Computed values

Crystal  Symmetry  Functional  Cell volume per atom [Å³/atom]  expt.
TiTaMnNi  F-43m  MACE-MPA-0 (machine-learned potential)  13.8  -
Al1 N3 Y2  Immm  optB88-vdW  13.0  -
Si1 Ti1 Zr1  P-62m  rev-vdW-DF2  17.5  -
Ba5N2S2  C2/m  PBEsol  28.7  -
AgHg2GaTe4  I-42m  r2SCAN  33.0  -
Ti4PdHg  P4/mmm  r²SCAN+rVV10  16.9  -
wurtzite InP  P63mc  r²SCAN+D3(BJ)  25.4  InP (F-43m): volume 25.03 Å³/atom (diffraction)
La3 S1 Te2  C2/m  HSE06  30.6  -